{"compound": "NaSr4Y(BO3)4", "space_group": "P2/m", "method": "r2SCAN+U, at the ground state's structure", "Ce(III) 5d level depth below E_C (est.) [eV]": 0.97}
{"compound": "AgGaCl4", "space_group": "P21/c", "method": "r2SCAN+rVV10", "calculated smallest direct gap [eV]": 3.38}
{"compound": "3R-CuLaO2", "method": "optB86b-vdW", "cell volume per atom [Å³/atom]": 18, "expt.": "volume 18.10 Å³/atom (diffraction)"}
{"compound": "BaSr2Ge3O9", "space_group": "P-1", "method": "DFT-r2SCAN", "calculated band gap [eV]": 3.9}
{"compound": "Rb2Y3BO4N2", "space_group": "P63/mmc", "method": "DFT-r2SCAN", "B_0 [GPa]": 93}
{"compound": "Zr8CuN8S5", "space_group": "No. 160", "system": "(0001) facet", "method": "DFT-r2SCAN", "H adsorption energy (r2SCAN) [eV]": -1.28}
{"compound": "Ce-Al compound CeAl3", "space_group": "No. 221", "method": "DFT-r2SCAN", "maximum local magnetic moment [μ_B]": 0.61, "J_s [T]": 0.00, "magnitude of the spin polarization at the Fermi level [%]": 0.00, "energy gain of the FM state over the most stable alternative spin configuration [meV per magnetic atom]": -17, "expt.": "CeAl3 (P63/mmc): ordered moment 0.3 μB (for Ce)"}
{"compound": "Zn8Au24Th4Ba11Cs", "space_group": "No. 191", "system": "temperature: 1200", "method": "PET-MAD, by classical dynamics at 300 K", "linear expansion coefficient α at 300 K from uMLIP molecular dynamics [ppm/°C]": 15.9}
{"compound": "Pt9Si2As6", "space_group": "No. 225", "method": "r2SCAN+rVV10", "cell volume per atom [Å³/atom]": 19}
{"compound": "Si16BC14N", "space_group": "No. 121", "method": "DFT-HSE06", "calculated band gap [eV]": 1.6}
{"compound": "Nb16Ca6TlRbO32", "space_group": "No. 3", "method": "DFT-r2SCAN", "net magnetic moment μ [Bohr magnetons per atom]": 0.0}
{"compound": "nickel tin oxide (NiSnO3)", "space_group": "No. 148", "method": "DFT-HSE06", "calculated band gap [eV]": 3.5}
{"compound": "Nb-Pd-Pt-Au compound Nb3Pd2Pt5Au2", "space_group": "No. 8", "method": "DFT-r2SCAN", "cell volume per atom [Å³/atom]": 16}
{"compound": "lithium zinc silicide (LiZnSi)", "space_group": "No. 187", "method": "DFT-r2SCAN", "B_0 [GPa]": 65}
{"compound": "RaIr2P2", "space_group": "P3221", "method": "DFT-HSE06", "calculated smallest direct gap [eV]": 0.39, "calculated E_g (with SOC) [eV]": 0.24}
{"compound": "Nb-Ag compound Nb3Ag", "space_group": "No. 223", "method": "DFT-r2SCAN", "rigidity modulus [GPa]": 59, "tensile modulus [GPa]": 158}
{"compound": "Ca-Pt compound Ca4Pt", "space_group": "No. 139", "method": "DFT-r2SCAN", "ΔH_f [eV per atom]": -0.5}
{"compound": "silver hafnium fluoride (Ag5Hf2F13)", "space_group": "No. 1", "method": "r2SCAN+rVV10", "B_0 [GPa]": 42}
{"compound": "SrCa3Mn8O16", "space_group": "P21/m", "method": "r2SCAN+U", "ΔH_f [eV per atom]": -2.4}
{"compound": "Sr4Co3IO12", "space_group": "R-3", "system": "ion: O, by: vacancy, directions: 3", "method": "r2SCAN+U (on a learned potential's structures, which DFT didn't relax again where its forces were small, with any size correction from that potential's own relaxations)", "remark": "here with no correction for the supercell's size", "migration barrier E_m for 3D O diffusion by the vacancy mechanism [eV]": 0.11}
{"compound": "Cs3Ga13As10", "space_group": "R-3", "method": "r2SCAN+rVV10", "ΔH_f [eV per atom]": -0.4}
{"compound": "LiSr5Ag5MnAs6O24", "space_group": "No. 1", "method": "DFT-r2SCAN", "remark": "the magnetic order is undecided", "net magnetic moment μ [Bohr magnetons per atom]": 0.1}
{"compound": "Heusler ScPd2Al", "space_group": "Fm-3m", "method": "DFT-r2SCAN", "crystallographic density D_x [g/cm³]": 7.41, "energy above the convex hull of competing phases [meV atom⁻¹]": -34, "cohesive energy of the solid [eV per atom]": 4.92, "total density of states (TDOS) at E_F [per eV per atom]": 0.46}
{"compound": "Ga4As2O9", "space_group": "No. 66", "method": "DFT-r2SCAN", "rigidity modulus [GPa]": 60, "tensile modulus [GPa]": 157}
{"compound": "Fe6CoPd", "space_group": "P4/mmm", "system": "(104) surface", "method": "DFT-r2SCAN", "work function [eV]": 4.8}
{"compound": "β-cristobalite-like CO2", "method": "DFT-HSE06", "calculated band gap [eV]": 10.0}
{"compound": "Y5Mo2O12", "space_group": "C2/m", "method": "DFT-r2SCAN", "B_0 [GPa]": 171}
{"compound": "nickel copper germanide (NiCu5Ge2)", "space_group": "No. 123", "system": "(112) facet", "method": "RPBE", "remark": "on (112), next to Ni", "RPBE activation energy for H2 dissociation from the gas phase [eV]": 0.25, "transition-state energy E_TS for dissociative adsorption of H2 with the RPBE functional [eV]": 0.25}
{"compound": "PbSnI6", "space_group": "P-3m1", "method": "r2SCAN+rVV10", "ΔH_f [eV per atom]": -0.5}
{"compound": "beryllium titanium nitride (Be2TiN2)", "space_group": "No. 194", "method": "r2SCANh", "net magnetic moment μ [Bohr magnetons per atom]": 0.0}
{"compound": "Re7CN2", "space_group": "P-6m2", "method": "DFT-r2SCAN", "crystallographic density D_x [g/cm³]": 18.97, "energy above the convex hull of competing phases [meV atom⁻¹]": 5, "cohesive energy of the solid [eV per atom]": 6.98, "total density of states (TDOS) at E_F [per eV per atom]": 0.29}
{"compound": "Li2GeSe3", "space_group": "No. 14", "method": "the study of doping limits (r2SCAN+rVV10, against HSE06's band edges)", "E_CBM − E_pin for n-type doping [eV]": 0.87}